Computed values

Compound & Space group & Theory & Cell volume per atom [Å3/atom] & experimental value \\
\hline
TlCl3 & R-3c, #167 & r2SCAN+rVV10 & 25.7 & - \\
Ba2CuO2I & R-3m & r2SCAN+rVV10 & 27.3 & Ba2CuO2I (P21/m): volume = 28.10 Å³/atom (diffraction) \\
RbBaNbS4 & Pnma, #62 & r2SCAN & 30.0 & - \\
Nb2O3Br4 & C2, #5 & r2SCAN+rVV10 & 24.0 & - \\
Ta9Bi & Pmmn, #59 & r2SCAN+rVV10 & 19.8 & - \\
YNiC2 & Amm2, #38 & r2SCAN & 12.1 & - \\
HfRh3B & Pm-3m, #221 & r2SCAN+rVV10 & 13.6 & - \\
Cu2SO4 & Fddd & r2SCAN+D4 & 12.2 & - \\